Simulation summary

zirconium titanium nickel germanide (ZrTiNi<sub>2</sub>Ge<sub>4</sub>) in P4mm by HISS => electronic density of states near the Fermi level (within about 0.2 eV) 0.343 states/eV per atom, modulus of rigidity (Hill average) 78.52 GPa, VRH Young's modulus 198.2 GPa, elastic modulus C<sub>11</sub> 232.2 GPa, elastic modulus C<sub>12</sub> 91.63 GPa, elastic modulus C<sub>13</sub> 98.05 GPa
In<sub>2</sub>La<sub>4</sub>CaSrN<sub>2</sub> in I4/mmm by PET-MAD-S 1.6 (machine-learned potential) => formation energy -1.0 eV atom⁻¹
In<sub>2</sub>Ga<sub>4</sub>AsP<sub>3</sub>BiSb in C2 by optB86b-vdW (remark: doubtful: it includes the strain energy of another functional's geometry) => formation energy -0.1 eV atom⁻¹
Mg-Pd-Al compound Mg<sub>3</sub>Pd<sub>4</sub>Al<sub>2</sub> in P-3m1 by PET-MAD-S 1.6 (machine-learned potential) => formation energy -0.7 eV atom⁻¹
AlClIBr in P1 by vdW-DF3-opt1 => formation energy -1.4 eV atom⁻¹
ilmenite-type MgGeO3 in R-3 by mBEEF (remark: doubtful: the differences between the cells may be largely numerical noise or rounding) => cell volume per atom 10 A^3/atom [lab value: volume 9.67 Å³/atom (diffraction)]
PdNiBi in P-62m by r²SCAN+rVV10 (remark: doubtful) => electronic density of states near the Fermi level (within about 0.2 eV) 0.432 states/eV per atom
NiCu<sub>2</sub>SiS<sub>3</sub>Te in Cm by r2SCAN => cell volume per atom 19 A^3/atom
Rh-Pt compound RhPt in P4/mmm by r2SCAN => formation energy 0.0 eV atom⁻¹
indium gallium aluminum phosphide (In<sub>3</sub>GaAlP<sub>5</sub>) in R3m by r²SCAN+D4 => computed energy gap 1.1 eV
NiB in I41/amd by r2SCAN => cell volume per atom 8 A^3/atom [lab value: NiB (Cmcm): volume 8.02 Å³/atom (diffraction)]
cubic Sr2Si in Fm-3m by vdW-DF-cx => computed minimum direct band gap 0.858 eV
copper vanadium oxide (CuV<sub>2</sub>O<sub>6</sub>) in P-1 by r2SCAN => maximum atom-resolved spin moment 0.662 μB [lab value: ordered moment 0.72 μB (for Cu, assuming one of two possible magnetic structures, extrapolated to 0 K, by neutron diffraction, on a powder)]
zinc-blende CdS in F-43m, +1.6% uniaxial strain along [111] by r2SCAN => mean electronic dielectric constant ε<sub>∞</sub> 5.507, long-wavelength index of refraction (isotropic average) 2.347 [lab value: unstrained CdS (hawleyite, F-43m): refractive index 2.5 (at 589 nm); unstrained CdS (zincblende, F-43m): electronic permittivity 5.27]
Mg-Mo-Rh compound MgMo<sub>2</sub>Rh<sub>3</sub> in P4/mmm by MS-B86bl => formation energy -0.3 eV atom⁻¹
In<sub>5</sub>P<sub>2</sub>As<sub>3</sub> in I-4m2 by r2SCAN => wavenumber of the lowest-lying optical phonon at the Brillouin zone centre (negative if imaginary) 46.09 cm⁻¹, average κ<sub>L</sub> at room temperature 22.87 W/mK, basal-plane (⊥ c) lattice thermal conductivity at room temperature 25.49 W/mK, isotopically pure lattice thermal conductivity κ<sub>pure</sub> at room temperature, averaged over x, y and z 22.91 W/mK